{"formula": "LiSr₂Ge₃", "sg": "Fmmm", "case": "r2SCAN structure, axes a < b < c", "xc": "r2SCAN + SOC", "areal ballistic conductance for transport normal to the (111) plane [×10¹⁵ S/m²]": 0.0850}
{"formula": "amorphous indium zinc oxide with an atomic In:Zn ratio of 5:1", "case": "O atom (bonded to 3 In and 1 Zn at 1.99 to 2.28 Å), defect-free, quenched sample 2", "xc": "LAK on r2SCAN geometries", "remark": "such values missed their lab check; a learned potential made the glass", "oxygen-17 quadrupolar coupling C_Q [MHz]": -2.08}
{"formula": "gas-phase dissociative electron attachment e⁻ + SbHMe2 → SbHMe⁻ + CH3", "xc": "PBE0-D3(BJ)//ωB97X-D3(BJ)", "remark": "not checked against measurements", "reaction threshold energy from thermochemistry at 0 K [eV]": 1.39}
{"formula": "YCd₃", "sg": "Fm-3m", "xc": "r2SCAN meta-GGA", "unit-cell parameter a [Å]": 7.131, "experimental value": "a = 7.412 Å (diffraction)"}
{"formula": "bond scission of adsorbed SiH₃N(CH₃)₂ that gives N(CH₃)₂* and SiH₃* on Si-terminated MoSi₂(112) with the tetragonal crystal structure", "xc": "harmonic transition-state theory on rev-vdW-DF2", "remark": "this method missed its lab check on barriers", "log10(k1/s⁻¹), forward step, T = 200 °C": 8.1, "log10(k1/s⁻¹), forward step, T = 300 °C": 8.9, "log10(k1/s⁻¹), forward step, T = 400 °C": 9.4, "common logarithm of the rate constant of the back reaction in s⁻¹ per site, at 300 °C and unit coverages": 2.1, "log10 of the reaction probability per incident gas molecule at 300 °C": 0.0}
{"formula": "amorphous gallium zinc oxide with an atomic Ga:Zn ratio of 2:1", "case": "O atom (bonded to 4 Ga; 3.21 Å from the defect) at interstitial H (charge +1; as a hydroxyl; nearest metals Ga at 2.4 Å, Zn at 2.5 Å, Zn at 2.5 Å, Ga at 2.7 Å and Ga at 2.8 Å)", "xc": "LAK on r2SCAN geometries", "remark": "such values missed their lab check; a learned potential made the glass", "oxygen-17 quadrupolar coupling C_Q [MHz]": 3.37}
{"formula": "clean Cu(100)", "case": "Si atom (in SiH2; bonded to 2 H, and to 4 Cu of the surface) of reacted SiH4 (split into SiH2 (on Cu) and 2 × H (on Cu)), coverage 0.99 per nm²", "xc": "PBEsol ΔSCF on r2SCAN+rVV10 geometries", "remark": "its lab check passed, but had no case like this; other products may be lower", "Si 2p3/2 binding energy (referenced to the Fermi level, calibrated to one measured line) [eV]": 100.11}
{"formula": "monoclinic HfO₂", "case": "carbon-on-oxygen substitution, charge +4, at a 3-fold site of O, C1 symmetry, local vibrational mode: the 3rd highest of 3", "xc": "PBEsol at r2SCAN's lattice", "remark": "its lab check passed, but had no case like this; may lie within the host's longitudinal optical band", "harmonic vibrational frequency [1/cm]": 832}
{"formula": "the aqueous cleavage of the Si-O bond of Si(CH3)2(CH2OC(O)(C(CH3)(=CH2)))-OCH2CH3 by acid hydrolysis with H3O⁺", "case": "3 further explicit waters, etchant at 1 mol/L, associative path", "xc": "ωB97M-V/SMD//B3LYP-D4", "remark": "this method missed its lab check", "ΔE_elec of the reactant complex vs. separated reactants [kJ mol⁻¹]": -53.9, "ΔE_elec of TS1 (Si–O formation, H transfer) vs. separated reactants [kJ mol⁻¹]": -11.1, "electronic energy of the intermediate (IM, adduct) relative to the separated-reactant asymptote [kJ mol⁻¹]": -27.7, "electronic energy ΔEel of the second TS (H transfer with rupture of the Si–O bond) referenced to the infinitely separated reactants [kJ mol⁻¹]": 3.2, "relative electronic energy of the product complex (separated reactants set to zero) [kJ mol⁻¹]": -54.2}
{"formula": "La-substituted wurtzite AlN (16.7% cation-site substitution)", "case": "(0001) film at -1% biaxial strain, one quasi-random Al40La8N48 cell, lowest unconstrained path found for polarization reversal in 48 formula units", "xc": "DFT (PBEsol)", "remark": "not checked against measurements", "ferroelectric switching energy barrier [meV per formula unit]": 48.3}
{"formula": "dissociation of adsorbed CH₂CHCH₂O into adsorbed CH₂CHCH₂ and O on Co(0001)", "xc": "optB88-vdW//rev-vdW-DF2", "remark": "the same calculation in rev-vdW-DF2 missed its lab check", "forward activation barrier from the adsorbed reactant [eV]": 0.45}
{"formula": "OsH₃⁺ formation from gas-phase OsH₄ (e⁻ + OsH₄ → OsH₃⁺ + H + 2e⁻)", "xc": "B2GP-PLYP-D3(BJ)//ωB97X-D3(BJ)", "remark": "not checked against measurements", "reaction threshold energy from thermochemistry at 0 K [eV]": 11.34}
{"formula": "C", "sg": "Fd-3m", "case": "interstitial cobalt, charge -1, no free-carrier scattering", "xc": "PBEsol (partly with r2SCAN force constants) + T-matrix and Boltzmann transport", "remark": "the same calculation in r2SCAN missed its lab check on dopants that give free carriers; rough, as it's largely extrapolated to long waves; from a small supercell, whose images affect the defect strongly", "phonon thermal conductivity at 300 K and a defect density of 1 × 10²¹ cm⁻³ [W m⁻¹ K⁻¹]": 101}
{"formula": "beta-Si₃N₄", "case": "magnesium-on-silicon substitution complexed with a missing nitrogen atom, charge 0, spin 1/2, on the N site with 3 Si at a mean 1.73 Å, about Cs symmetry, nucleus: N with 3 Si at 1.69 to 1.75 Å, 1.69 Å from the atom with the most spin", "xc": "DD-PBE0 on HSE06 geometries", "remark": "this charge is never the stable one", "isotropic hyperfine parameter A_iso of ¹⁴N [MHz]": 18.1, "¹⁴N anisotropic hyperfine constant b (A∥ = a + 2b) [MHz]": 3.32, "¹⁴N quadrupole coupling constant e²qQ/h [MHz]": -2.03, "site spin magnetisation (Voronoi-cell integration) [electrons]": 0.066}
{"formula": "Ti–Lu pair (neutral atoms, isolated)", "case": "lowest electronic state found, relative to the separate atoms", "xc": "scalar-relativistic r2SCAN", "remark": "not checked against measurements", "pair potential V(r) at r = 0.3 Å [eV]": 8797.5, "pair potential V(r) at r = 0.35 Å [eV]": 5852.9, "pair potential V(r) at r = 0.4 Å [eV]": 3990.3, "pair potential V(r) at r = 0.45 Å [eV]": 2767.7, "pair potential V(r) at r = 0.5 Å [eV]": 1967.8, "pair potential V(r) at r = 0.6 Å [eV]": 1066.3}
{"formula": "an isolated pair of neutral Mo and Cs atoms", "case": "lowest electronic state found, classical scattering by the repulsive part of the potential, by centre-of-mass energy", "xc": "scalar-relativistic CCSD(T)", "remark": "not checked against measurements; less sure, as one determinant describes the pair poorly", "momentum-transfer cross section at 100 eV [Å²]": 5.71, "momentum-transfer cross section at 300 eV [Å²]": 3.62, "momentum-transfer cross section at 1000 eV [Å²]": 1.97, "momentum-transfer cross section at 3000 eV [Å²]": 1.06}
{"formula": "vacuum-separated ZrO₂ (001) slab containing 8 cation planes and constructed from the tetragonal structure (space group P42/nmc)", "case": "indexed on a 3.6 × 3.6 × 5.2 Å cell, with 2 × (O replaced by 2 F) on each face per 26 Å² cell", "xc": "r2SCAN+rVV10", "remark": "not checked against measurements; the film left that phase as it relaxed, and what it became depends on the search", "bond length averaged over cation layer 1 as counted from each of the two surfaces [Å]": 2.152, "bond length averaged over cation layer 2 as counted from each of the two surfaces [Å]": 2.151, "bond length averaged over cation layer 3 as counted from each of the two surfaces [Å]": 2.166, "bond length averaged over cation layer 4 as counted from each of the two surfaces [Å]": 2.163}
{"formula": "B-Ta₂O₅", "case": "copper-on-tantalum substitution, with the pure elements as reservoirs", "xc": "r2SCAN with HSE06 band edges", "remark": "not checked against measurements", "ΔHf (EF = E_VBM + Eg/2) [eV]": 10.13, "q minimizing the formation energy E_f(q) at EF = Eg/2 above the VBM [e]": -3}
{"formula": "gas-phase reaction MgCp(OEt) → MgCp + OEt", "xc": "PBE0-D3(BJ)", "R(Mg-O_LG) in the reactant, LG = leaving group [Å]": 1.768, "cumulative Wiberg-Mayer bond order of the leaving ligand to the remaining fragment": 0.33, "relaxed force constant of the dissociating bond [N/m]": 304, "Q_Bader(L), L = leaving ligand, reactant geometry [e]": -0.89, "electronic dissociation energy to unrelaxed fragments [kJ mol⁻¹]": 386}
{"formula": "a-InGaZnO₄ cooled at a rate of 270 × 10¹² K/s", "case": "O atom (bonded to 3 Ga; 2.85 Å from the defect) at an O vacancy (charge 0; the missing O was bonded to 1 In, 1 Ga and 2 Zn; nearest metals Ga at 1.7 Å, In at 1.8 Å, Zn at 2.5 Å, Zn at 2.6 Å and Ga at 3.4 Å)", "xc": "r2SCAN meta-GGA", "remark": "not checked against measurements; a learned potential made the glass; with the core hole its sign may differ", "initial-state oxygen 1s core-electron binding energy minus its mean value in the film without defects [eV]": 0.62, "ΔEB(O 1s, initial state) with respect to the same site in the defect-free cell [eV]": -0.13}
{"formula": "interfacial S in the Mo(110)/Ti-TiN(111) coincidence interface (Ti-terminated TiN)", "case": "one solute atom per 0.98 nm², matched at 14:13 surface cells, rotated by 0.8°, TiN strained by 0.2% and -2.7%", "xc": "r2SCAN meta-GGA", "remark": "this method missed its lab check; an idealized interface, with no sites tried inside the TiN", "Rice-Wang change in work of separation per solute atom, solute on the Mo fracture surface (negative if embrittling) [eV]": -3.22, "W_sep(segregated) − W_sep(clean), solute on the Mo free surface [J/m2]": -0.52}
{"formula": "substitutional C on the Si site 3.5 Å below the Ni-terminated δ-Ni₂Si(100) surface", "case": "axes b < a < c", "xc": "rev-vdW-DF2", "remark": "this method missed its lab check on pure metals; the clean slab may be magnetic", "ΔEf(C_Si) vs. CH₄(g) − 2 H₂(g) and solid Si [eV]": 4.17}
{"formula": "bare tetragonal W2N(001), of the β-Mo2N type", "case": "reaction MoO2Cl2 → MoO2Cl* + Cl*, 1.46 nm² cell, gas at 10 Pa", "xc": "transition-state theory on optB88-vdW//r2SCAN+rVV10", "remark": "r2SCAN+rVV10 missed its lab check on sticking probabilities; a lower path may exist; its electronic state is in doubt; the product can fall back, so it assumes a further step that takes 1 s; the product is barely a minimum; the slab has a lower form", "log10(r_net / s⁻¹) per site at 150 °C, competing reactions neglected": -4.3, "log10(r_net / s⁻¹) per site at 250 °C, competing reactions neglected": -3.4, "log10(r_net / s⁻¹) per site at 350 °C, competing reactions neglected": -2.7, "log10(r_net / s⁻¹) per site at 450 °C, competing reactions neglected": -2.3}
{"formula": "atomic O adsorbed on fluorinated bixbyite In2O3(111), with 3.4 bridging F per nm²", "case": "coverage 0.56 per nm²", "xc": "r2SCAN+rVV10", "remark": "a bond of the surface opens", "shortest O-In bond length between adsorbate and surface [Å]": 2.12, "shortest O–O adsorbate–surface bond [Å]": 1.50}